DFT results

cadmium tin oxide (CdSnO2) (P4/nmm) by rev-vdW-DF2 -> mean atomic volume 16 A^3/atom
zincblende aluminum monophosphide (F-43m), +1.2% equibiaxial strain in (110) by GFN1-xTB (tight binding) -> total energy per atom referenced to zero strain 2.659 meV per atom, average in-plane stress (σxx + σyy)/2 (tensile > 0) 1.623 GPa
ordered HgS0.5Se0.5 (P3m1) by PET-OMAD-S+D3(BJ) (machine-learned potential) -> incompressibility 59 GPa
ordered Ge0.875Si0.125 (P3m1), under uniaxial strain of -0.75% in the [11-20] direction by DFT-r2SCAN (remark: without LO-TO splitting) -> highest-frequency Γ mode without LO–TO splitting 399 cm^-1
SnHfO4 (Cmmm), on the lattice of SnGeO4 by GW (G0W0 from PBE) -> calculated minimum direct band gap 4.830 eV
zirconium tungsten molybdenum nitride (Zr3WMo2N6) (P3m1) by DFT-PBE -> density of states N(E) averaged over approximately EF ± 0.4 eV 0.451 states/eV per atom
wurtzite indium monoarsenide by PBEsol+D3(BJ) (remark: without LO-TO splitting) -> highest-frequency Γ mode without LO–TO splitting 224 cm^-1 [experiment: InAs (P63mc): highest zone-centre phonon = 217.2 cm⁻¹ (nanostructure, 78 K, Raman scattering)]
sodium monoxide (P63/mmc) by DFT-PBE -> lattice parameter along the a axis 3.903 Å, unit-cell parameter c 6.227 Å, density 2.506 g/cm³, average nearest-neighbor distance 2.415 Å, min. NN distance for Na 2.253 Å [experiment: Na2O (fluorite, Fm-3m): density = 2.39 g/cm³ (X-ray)]
Cu3Au-type VPt3 by DFT (LDA) -> density of states N(E) averaged over approximately EF ± 0.2 eV 1.082 states/eV per atom, avg. Fermi velocity vF 2.677 10⁵ m/s, spin polarization ratio near the Fermi energy 73.90 %, maximum local spin moment 1.416 μB [experiment: VPt3 (phase not stated): ordered moment = 1 μB (for V, 1.7 K, atomically ordered)]
CrCoSn2 intermetallic (P2/m) by MACE-MPA-0 (machine-learned potential) -> lowest zone-centre optic mode frequency (negative when imaginary) 38.90 cm^-1
YCoGa5 intermetallic (P4/mmm) by DFT (LDA) -> calculated bandgap energy 0.0 eV [experiment: band gap = 0 eV (a metal, no gap)]
MnFe3B4 (Pm), +2% biaxial strain in the (001) plane, other dimensions held by DFT-PBEsol -> calculated bandgap energy 0.0 eV
Si2CGe (P-4m2), +2% biaxial strain in (001), no Poisson relaxation by PBE+D3(BJ) (remark: without LO-TO splitting) -> highest-frequency Γ mode without LO–TO splitting 594 cm^-1
ordered In0.4Al0.6P (R3m) by PET-OMat-S (machine-learned potential) -> lowest zone-centre optic mode frequency (negative when imaginary) 43.04 cm^-1
B3 hafnium(III) nitride, -1.2% equibiaxial strain in (001) by DFT-PBE -> mean atomic volume 14 A^3/atom [experiment: unstrained HfN (Fm-3m): volume = 11.53 Å³/atom (diffraction)]
Ca (Im-3m) by DFT-PBE -> mean atomic volume 41 A^3/atom [experiment: Ca (Fm-3m): volume = 43.93 Å³/atom (298 K, diffraction)]
silver antimony disulfide (R3m) by DFT-PBE -> lowest zone-centre optic mode frequency (negative when imaginary) 20.09 cm^-1
germanium(IV) oxide (I41/amd) by PW91 -> calculated minimum direct band gap 2.892 eV [experiment: GeO2 (rutile, P42/mnm): band gap = 4.68 eV (10 K, optical absorption)]
Mg2Cu3O5 (R3m) by DFT-PBE -> mean atomic volume 12 A^3/atom
L10 AuAg, under uniaxial strain of -3% in the [100] direction by EAM (force field) -> mean atomic volume 17 A^3/atom
ordered Hf0.75Zr0.25N (Pm-3m) by SevenNet-l3i5 (machine-learned potential) -> VRH shear modulus G 119.8 GPa, aggregate Young's modulus Y (VRH) 311.3 GPa, stiffness matrix element C11 491.8 GPa, stiffness matrix element C12 141.5 GPa, stiffness matrix element C44 92.54 GPa, νH 0.299
lithium calcium nitride (LiCaN) (Pnma), -1% equibiaxial strain in (001) by DFT-PBEsol -> mean atomic volume 14 A^3/atom
c-boron nitride, under uniaxial strain of -2.4% in the [110] direction by DFT-PBE -> calculated bandgap energy 4.2 eV [experiment: unstrained BN (zincblende, F-43m): band gap = 6.4 eV (300 K)]
ordered Sn0.5GeSi1.5N4 (Pm), +2.4% biaxial strain in (010), no Poisson relaxation by DFT-PBE -> total (electronic + ionic) dielectric constant 10
GaAl4PAs4 (R3m), +2% biaxial strain in the (0001) plane, other dimensions held by DFT-PBE -> average nearest-neighbor distance 2.477 Å, distance from arsenic to the closest atom in its first coordination shell 2.494 Å, d_max from As to its first coordination shell 2.512 Å
anhydrous magnesium sulfate (Cmcm), applied [010]–[100] shear of +5.4% by DFT-r2SCAN -> calculated bandgap energy 6.3 eV
lanthanum yttrium aluminum oxide (LaYAl2O6) (I-42m), +1.6% biaxial strain in (001), no Poisson relaxation by DFT-PBEsol -> effective mass of electrons 0.65 mₑ
tin magnesium oxide (SnMgO2) (P4mm) by rev-vdW-DF2 -> lattice parameter along the a axis 3.868 Å, unit-cell parameter c 4.799 Å, density 4.046 g/cm³, average nearest-neighbor distance 2.056 Å
L12 Ni3Pd (Pm-3m), treated as non-magnetic by DFT-r2SCAN -> mean atomic volume 12 A^3/atom
ordered Al0.6In0.4N (R-3m) by DFT-PBE -> stiffness matrix element C33 479.9 GPa, stiffness matrix element C44 119.8 GPa, νH 0.236, speed of sound (longitudinal, polycrystalline) 7.905 km/s, transverse acoustic velocity vT in polycrystalline form 4.646 km/s, ΘD (elastic) 705.7 K
Ge2SiC (P-4m2), +1% equibiaxial strain in (100) by LAK -> density of states N(E) averaged over approximately EF ± 0.2 eV 0.020 states/eV per atom, total energy per atom referenced to zero strain 2.839 meV per atom, average in-plane stress (σxx + σyy)/2 (tensile > 0) 2.401 GPa
GaBNSb (R3m) by PET-OMat-S (machine-learned potential) (remark: doubtful: it includes the strain energy of another functional's geometry) -> E_form 0.1 eV/atom